Computed values

Calculations on the (110) surface of InBi in F-43m (19.4 Å film) with RPBE (remark: doubtful) yield a density of electronic states g(E) within roughly 0.2 eV on either side of the Fermi level of 0.053 states/eV per atom. With HSE06@PBE, we obtain for monoclinic HfO2 in P21/c a computed band-gap energy of 5.83 eV. In the lab, it shows a band gap of 5.9 eV. With CHGNet 0.3.0 (machine-learned potential), we obtain for the (100) surface of CdZn2S3 in I-4m2 (5.9 Å film) a surface energy per unit area of 0.31 J m⁻². With PBE0, we obtain for a sheet of Pt3S2Se4 in C2/m (2 monolayers) an EA of 4.18 eV.